{"formula": "trigonal Al3As3InSb", "sg": "P3m1, no. 156", "case": "(0001)-plane biaxial strain: +2%, cell clamped out of plane", "xc": "WC", "calculated bandgap energy [eV]": 0.26}
{"formula": "tetragonal CSe2 (carbon diselenide)", "sg": "P4_2/mnm, no. 136", "case": "optimized under 3 GPa with P41212 as input", "xc": "r2SCAN+rVV10", "calculated bandgap energy [eV]": 1.44}
{"formula": "BaSiO3", "sg": "P212121", "case": "at 6 GPa", "xc": "HSE06 hybrid DFT", "calculated bandgap energy [eV]": 6.75}
{"formula": "LaFeIrAsP", "sg": "C222", "xc": "PBEsol+DMFT", "calculated bandgap energy [eV]": 0.00}
{"formula": "rhombohedral CdS (cadmium sulfide)", "sg": "R3m, no. 160", "case": "at a pressure of 1.5 GPa", "xc": "r2SCANh", "calculated bandgap energy [eV]": 2.24, "experimental value": "CdS (P63mc) at ambient pressure: band gap 2.5 eV"}
{"formula": "TaPd2In", "sg": "P4/mmm", "case": "on the lattice of ZrPd2In", "xc": "HSE12s", "calculated bandgap energy [eV]": 0.00}
{"formula": "monoclinic In6S7 (hexaindium heptasulfide)", "sg": "P2_1/m, no. 11", "xc": "PBE0", "calculated bandgap energy [eV]": 1.44, "experimental value": "band gap 0.64 eV (single crystal, electrical conductivity and Hall coefficient against temperature)"}
{"formula": "rhombohedral Br2La2Sn", "sg": "R-3m, no. 166", "xc": "r2SCAN+D3(BJ)", "calculated bandgap energy [eV]": 0.42}
{"formula": "monoclinic GaMgN3Si", "sg": "Cc, no. 9", "xc": "r2SCAN meta-GGA", "calculated bandgap energy [eV]": 4.07}
{"formula": "cubic perovskite BaFeO3", "xc": "TPSS", "calculated bandgap energy [eV]": 0.00}
{"formula": "tetragonal GaGePt6", "sg": "I-42m, no. 121", "case": "ε_biax = -1.6% in the (001) plane", "xc": "HSE06 hybrid DFT", "calculated bandgap energy [eV]": 0.00}
{"formula": "Rh2Pt7", "sg": "P-31m", "xc": "HSE06 hybrid DFT", "calculated bandgap energy [eV]": 0.00}
{"formula": "monoclinic RhSi (rhodium silicide)", "sg": "C2/m, no. 12", "xc": "r2SCAN meta-GGA", "calculated bandgap energy [eV]": 0.00}
{"formula": "tetragonal Ba2O4Ta", "sg": "I4/mmm, no. 139", "xc": "vdW-DF3-opt1", "calculated bandgap energy [eV]": 0.00}
{"formula": "monoclinic Be2Cd5S8Zn", "sg": "C2, no. 5", "xc": "HSE06 hybrid DFT", "calculated bandgap energy [eV]": 2.88}
{"formula": "Ti4ZnRh", "sg": "P4/nmm", "case": "at 16 GPa", "xc": "DFT (PBEsol)", "calculated bandgap energy [eV]": 0.00}